- Sc₂PdGa₂ (P4/mbm): SevenNet-l3i5 (machine-learned potential) isotropic shear modulus μ (Hill approximation) 27.89 GPa, isotropic Young's modulus in the Voigt–Reuss–Hill (VRH) scheme 76.16 GPa, elastic stiffness c11 117.5 GPa, elastic stiffness c12 102.3 GPa, elastic stiffness c13 71.83 GPa, elastic stiffness c33 123.8 GPa
- Na3CaYTe4 (P-43m): PET-OMat-S (machine-learned potential) isotropic shear modulus μ (Hill approximation) 6.16 GPa, isotropic Young's modulus in the Voigt–Reuss–Hill (VRH) scheme 17.13 GPa, elastic stiffness c11 34.46 GPa, elastic stiffness c12 22.06 GPa, elastic stiffness c44 6.13 GPa, νH 0.391
- BaRuPtO6 (P-31m): SevenNet-l3i5 (machine-learned potential) isotropic shear modulus μ (Hill approximation) 29.81 GPa, isotropic Young's modulus in the Voigt–Reuss–Hill (VRH) scheme 79.61 GPa, Γ-point frequency of the computational cell's topmost phonon branch 614.8 cm^-1, energy difference ΔE with respect to the P312 ordered configuration 23.43 meV/atom, νH 0.335, longitudinal acoustic velocity (polycrystalline average) 4.354 km s⁻¹
- PbO (P6₃mc): rev-vdW-DF2 isotropic shear modulus μ (Hill approximation) 4.87 GPa, isotropic Young's modulus in the Voigt–Reuss–Hill (VRH) scheme 13.80 GPa, elastic stiffness c11 53.36 GPa, elastic stiffness c12 50.88 GPa, elastic stiffness c13 13.02 GPa
- Cu₂CdSiSe₄ (I4̄2m): SevenNet-0 (machine-learned potential) isotropic shear modulus μ (Hill approximation) 16.04 GPa, isotropic Young's modulus in the Voigt–Reuss–Hill (VRH) scheme 44.07 GPa, elastic stiffness c11 75.33 GPa, elastic stiffness c12 54.31 GPa, elastic stiffness c13 50.47 GPa, elastic stiffness c33 66.15 GPa
- BaHfSb₂O₈ (P3̄m1): r²SCAN isotropic shear modulus μ (Hill approximation) 27.10 GPa, isotropic Young's modulus in the Voigt–Reuss–Hill (VRH) scheme 71.26 GPa, elastic stiffness c11 128.8 GPa, elastic stiffness c12 78.41 GPa, elastic stiffness c13 25.66 GPa
- CsScTe₂ (P6₃/mmc), lattice fixed to that of RbScTe₂: SevenNet-0 (machine-learned potential) isotropic shear modulus μ (Hill approximation) 13.86 GPa, isotropic Young's modulus in the Voigt–Reuss–Hill (VRH) scheme 36.58 GPa, elastic stiffness c11 45.43 GPa, elastic stiffness c12 21.76 GPa, elastic stiffness c13 28.09 GPa, elastic stiffness c33 64.57 GPa
- Pd6TlSb (P4/mmm): PET-OMAD-S (machine-learned potential) isotropic shear modulus μ (Hill approximation) 53.33 GPa, isotropic Young's modulus in the Voigt–Reuss–Hill (VRH) scheme 144.1 GPa, elastic stiffness c11 238.5 GPa, elastic stiffness c12 111.8 GPa, elastic stiffness c13 134.0 GPa, elastic stiffness c33 217.3 GPa
- Ba₃As₂Bi (P6̄2m): GGA-PBEsol isotropic shear modulus μ (Hill approximation) 14.45 GPa, isotropic Young's modulus in the Voigt–Reuss–Hill (VRH) scheme 37.91 GPa, elastic stiffness c11 52.82 GPa, elastic stiffness c12 29.99 GPa, elastic stiffness c13 21.51 GPa, elastic stiffness c33 51.58 GPa
- Cd₃Be₃Se₂Te₄ (Cm): MACE-MPA-0 (machine-learned potential) isotropic shear modulus μ (Hill approximation) 22.58 GPa, isotropic Young's modulus in the Voigt–Reuss–Hill (VRH) scheme 58.96 GPa, νH 0.306, longitudinal acoustic velocity (polycrystalline average) 3.912 km s⁻¹, polycrystalline shear wave velocity 2.070 km s⁻¹, elastic Debye temperature θD 229.3 K
- MnCoPd₂Fe₈ (I4mm): MACE-MPA-0 (machine-learned potential) isotropic shear modulus μ (Hill approximation) 64.73 GPa, isotropic Young's modulus in the Voigt–Reuss–Hill (VRH) scheme 169.5 GPa, elastic stiffness c11 260.3 GPa, elastic stiffness c12 52.46 GPa, elastic stiffness c13 131.0 GPa, elastic stiffness c33 183.4 GPa
- SnCd₃SSe₃ (I4mm): MACE-MPA-0 (machine-learned potential) isotropic shear modulus μ (Hill approximation) 24.33 GPa, isotropic Young's modulus in the Voigt–Reuss–Hill (VRH) scheme 63.58 GPa, elastic stiffness c11 93.06 GPa, elastic stiffness c12 31.54 GPa, elastic stiffness c13 35.52 GPa, elastic stiffness c33 103.8 GPa
- beta-cristobalite SiO₂ (I4̄2d): LDA isotropic shear modulus μ (Hill approximation) 26.98 GPa, isotropic Young's modulus in the Voigt–Reuss–Hill (VRH) scheme 61.33 GPa, elastic stiffness c11 73.66 GPa, elastic stiffness c12 -25.09 GPa, elastic stiffness c13 25.81 GPa; vs measured: SiO2 (P3121): shear modulus = 44.3 GPa (295 K, Voigt-Reuss-Hill average of measured elastic constants); SiO2 (amorphous): Young's modulus = 73 GPa (bulk)
- PtNiAl₂ (Pm3̄m): PET-OMat-S (machine-learned potential) isotropic shear modulus μ (Hill approximation) 40.85 GPa, isotropic Young's modulus in the Voigt–Reuss–Hill (VRH) scheme 113.5 GPa, Γ-point frequency of the computational cell's topmost phonon branch 350.0 cm^-1, energy difference ΔE with respect to the Fm3̄m ordered configuration 13.64 meV/atom, νH 0.389
- NiAg₄ (Immm): EAM (force field) isotropic shear modulus μ (Hill approximation) 35.46 GPa, isotropic Young's modulus in the Voigt–Reuss–Hill (VRH) scheme 96.32 GPa, νH 0.358, longitudinal acoustic velocity (polycrystalline average) 3.986 km s⁻¹, polycrystalline shear wave velocity 1.875 km s⁻¹, elastic Debye temperature θD 248.6 K
- BiSeBr (P6₃mc): r²SCAN+D3(BJ) isotropic shear modulus μ (Hill approximation) 12.37 GPa, isotropic Young's modulus in the Voigt–Reuss–Hill (VRH) scheme 31.39 GPa, elastic stiffness c11 56.18 GPa, elastic stiffness c12 20.72 GPa, elastic stiffness c13 11.41 GPa
- Y2Mn3CoSi4 (P-4m2): r²SCAN (remark: doubtful) isotropic shear modulus μ (Hill approximation) 87.03 GPa, isotropic Young's modulus in the Voigt–Reuss–Hill (VRH) scheme 210.0 GPa, elastic stiffness c11 201.2 GPa, elastic stiffness c12 74.73 GPa, elastic stiffness c13 75.15 GPa, elastic stiffness c33 220.5 GPa
- SrPbTe₂ (P4/mmm): SG4 isotropic shear modulus μ (Hill approximation) 21.28 GPa, isotropic Young's modulus in the Voigt–Reuss–Hill (VRH) scheme 54.29 GPa, elastic stiffness c11 69.77 GPa, elastic stiffness c12 42.00 GPa, elastic stiffness c13 8.63 GPa
- Xe (Fm3̄m): rev-vdW-DF2 isotropic shear modulus μ (Hill approximation) 2.00 GPa, isotropic Young's modulus in the Voigt–Reuss–Hill (VRH) scheme 4.98 GPa, ΔE vs. HCP 0.05 meV/atom, νH 0.245
- InAl3PAs3 (Pmm2): GGA-PBEsol isotropic shear modulus μ (Hill approximation) 36.70 GPa, isotropic Young's modulus in the Voigt–Reuss–Hill (VRH) scheme 93.97 GPa, νH 0.280, Vickers hardness HV from an empirical formula 5.541 GPa, longitudinal acoustic velocity (polycrystalline average) 5.486 km s⁻¹
- PdNiAu₆ (I4/mmm): PET-OMat-S (machine-learned potential) isotropic shear modulus μ (Hill approximation) 19.88 GPa, isotropic Young's modulus in the Voigt–Reuss–Hill (VRH) scheme 57.00 GPa, elastic stiffness c11 168.0 GPa, elastic stiffness c12 119.1 GPa, elastic stiffness c13 142.4 GPa, elastic stiffness c33 156.0 GPa
- TaNbInSi (P3̄m1): MACE-MPA-0 (machine-learned potential) isotropic shear modulus μ (Hill approximation) 43.79 GPa, isotropic Young's modulus in the Voigt–Reuss–Hill (VRH) scheme 117.4 GPa, elastic stiffness c11 155.2 GPa, elastic stiffness c12 96.87 GPa, elastic stiffness c13 112.4 GPa, elastic stiffness c33 155.8 GPa
- NdYIn₂Al₄ (P4/mmm): MACE-MPA-0 (machine-learned potential) isotropic shear modulus μ (Hill approximation) 43.77 GPa, isotropic Young's modulus in the Voigt–Reuss–Hill (VRH) scheme 106.2 GPa, elastic stiffness c11 108.8 GPa, elastic stiffness c12 38.31 GPa, elastic stiffness c13 38.53 GPa, elastic stiffness c33 108.0 GPa
- SrHOI (P6₃mc): SevenNet-0 (machine-learned potential) isotropic shear modulus μ (Hill approximation) 13.11 GPa, isotropic Young's modulus in the Voigt–Reuss–Hill (VRH) scheme 34.52 GPa, elastic stiffness c11 56.67 GPa, elastic stiffness c12 24.57 GPa, elastic stiffness c13 15.88 GPa, elastic stiffness c33 56.44 GPa
- CdSnGe₂P₃As (P1): MACE-MPA-0 (machine-learned potential) isotropic shear modulus μ (Hill approximation) 14.34 GPa, isotropic Young's modulus in the Voigt–Reuss–Hill (VRH) scheme 38.32 GPa, νH 0.336, longitudinal acoustic velocity (polycrystalline average) 3.501 km s⁻¹, polycrystalline shear wave velocity 1.738 km s⁻¹, elastic Debye temperature θD 201.9 K
- Ti₃Ni₄Ge₂Si₂ (Immm): SevenNet-0 (machine-learned potential) isotropic shear modulus μ (Hill approximation) 47.46 GPa, isotropic Young's modulus in the Voigt–Reuss–Hill (VRH) scheme 128.8 GPa, νH 0.357, longitudinal acoustic velocity (polycrystalline average) 5.682 km s⁻¹, polycrystalline shear wave velocity 2.681 km s⁻¹, elastic Debye temperature θD 379.5 K
- AgYTe₂ (I4̄2d): PET-OMat-S (machine-learned potential) isotropic shear modulus μ (Hill approximation) 4.51 GPa, isotropic Young's modulus in the Voigt–Reuss–Hill (VRH) scheme 12.95 GPa, elastic stiffness c11 36.64 GPa, elastic stiffness c12 30.01 GPa, elastic stiffness c13 32.60 GPa, elastic stiffness c33 41.95 GPa
- Nb₂GaC (R3̄m): SevenNet-0 (machine-learned potential) isotropic shear modulus μ (Hill approximation) 47.66 GPa, isotropic Young's modulus in the Voigt–Reuss–Hill (VRH) scheme 129.9 GPa, elastic stiffness c11 212.7 GPa, elastic stiffness c12 113.5 GPa, elastic stiffness c13 133.6 GPa, elastic stiffness c33 240.0 GPa
- MoTeSe (Pmn2₁): PET-OMat-S (machine-learned potential) isotropic shear modulus μ (Hill approximation) 59.60 GPa, isotropic Young's modulus in the Voigt–Reuss–Hill (VRH) scheme 147.4 GPa, νH 0.236, longitudinal acoustic velocity (polycrystalline average) 4.742 km s⁻¹, polycrystalline shear wave velocity 2.787 km s⁻¹, elastic Debye temperature θD 329.1 K
- AgGa₂S₃Br (Cm): r²SCAN isotropic shear modulus μ (Hill approximation) 16.93 GPa, isotropic Young's modulus in the Voigt–Reuss–Hill (VRH) scheme 44.16 GPa, νH 0.304, longitudinal acoustic velocity (polycrystalline average) 3.782 km s⁻¹, polycrystalline shear wave velocity 2.006 km s⁻¹
- SrV₂O₆ (P3̄1m): MACE-MPA-0 (machine-learned potential) isotropic shear modulus μ (Hill approximation) 39.76 GPa, isotropic Young's modulus in the Voigt–Reuss–Hill (VRH) scheme 104.5 GPa, elastic stiffness c11 202.3 GPa, elastic stiffness c12 96.85 GPa, elastic stiffness c13 45.19 GPa, elastic stiffness c33 116.1 GPa
- Ba₂CdReO₆ (Fm3̄m): MACE-MPA-0 (machine-learned potential) isotropic shear modulus μ (Hill approximation) 48.47 GPa, isotropic Young's modulus in the Voigt–Reuss–Hill (VRH) scheme 127.2 GPa, elastic stiffness c11 185.3 GPa, elastic stiffness c12 76.71 GPa, elastic stiffness c44 44.93 GPa, νH 0.312